Formula  Symmetry  System  Method  Remark  Result  experiment
SnGe4Te4Se  R3m  start: r²SCAN  G0W0@r2SCAN  -  minimum direct gap from r²SCAN-based G₀W₀ 0.91 eV; energy difference between the lowest direct and fundamental quasiparticle gaps (G₀W₀, r²SCAN starting point) 0.02 eV  -
beta-zirconium nitride iodide  -  -  r2SCAN+rVV10  -  theoretical density 6.08 g/cm³; E_hull (compound itself excluded from the hull) 16 meV atom⁻¹; cohesive energy of the solid 5.70 eV per atom  ZrNI (FeOCl type, Pmmn): density 5.31 g/cm³ (X-ray density, X-ray powder diffraction)
Sm3NiSi2  Pnma  -  r2SCAN  -  minimum swap energy ΔE_swap over pairs of unlike atoms 1.20 eV  -
bismuth monotelluride  P-3m1  (0001) facet  rev-vdW-DF2  -  electron work function 4.75 eV  -
InGaSe3  P61  -  r2SCAN+rVV10, averaged at 300 K  -  average hole effective mass 2.20 mₑ  -
Sc2Zn2Al  Cmmm  (041) facet  r2SCAN  -  electron work function 3.73 eV  -
TaW3B4  Pmm2  (111) surface  PET-MAD, on structures that it relaxed and DFT didn't  on the WB side of (111), next to Ta and W  co-adsorption energy of neighbouring H2 fragments from a machine-learning interatomic potential at its own optimised geometries -0.67 eV  -
KNaGa2O4  I-4  -  r2SCAN  -  bulk modulus B0 69 GPa  -
barium selenite  P2_1/m  (111) facet  r2SCAN  -  surface energy γ 0.39 J/m^2  -
Rb2K3AuAs2  P6_3/mmc  -  r2SCAN  -  calculated direct gap Eg^dir 0.64 eV  -
wurtzite-derived zinc antimony nitride  -  -  r2SCAN+rVV10  -  magnetic moment per atom 0.00 Bohr magnetons per atom  -
Nb5Bi  Cmmm  -  r2SCAN  -  bulk modulus B0 165 GPa  -
V3GaC  Cmcm  (130) facet  BEEF-vdW, on RPBE's structures  -  adsorption energy ΔE_H calculated with the BEEF-vdW functional -0.89 eV  -
SmNbSi  P4/nmm  (001) facet  the study of adsorption in HSE06+D4 (starting from r2SCAN's structures)  -  energy change on oxygen adsorption using the HSE06 hybrid functional with Grimme's D4 dispersion -1.59 eV  -
defect chalcopyrite cadmium gallium selenide  I-4  -  HSE06  -  calculated direct gap Eg^dir 2.44 eV; bandgap calculated with spin–orbit coupling (SOC) 2.29 eV  smallest direct gap 2.5 eV (direct, photoconductivity), band gap 2.43 eV
TiAs2O7  C2/c  -  HSE06  -  calculated VBM–CBM gap 4.58 eV  -
DyNi4P3  P4/mmm  -  r2SCAN  -  V/N 13.0 Å^3/atom  -
LaPdCd2  Cmcm  (131) facet  r2SCAN  -  electron work function 3.37 eV  -
HfRe2  P6_3/mmc  (0001) facet  r2SCAN  -  electron work function 3.19 eV  -
Hg2I3Br  Cm  -  r2SCAN+rVV10  -  enthalpy of formation -0.38 eV per atom  -
SrGa4O7  C2/c  (31-1) facet  r2SCAN  -  surface energy γ 1.10 J/m^2  -
ilmenite-type magnesium metagermanate  -  -  HSE06  -  calculated direct gap Eg^dir 6.04 eV  MgGeO3 (Pbca): optical gap 5.68 eV (polycrystal, 295 K, diffuse reflectance)
TiTa3B4  Pmm2  (112) facet  r2SCAN  -  surface energy γ 3.54 J/m^2  -
Sm2ErGa2  P4/mbm  -  r2SCAN  -  V/N 26.0 Å^3/atom  -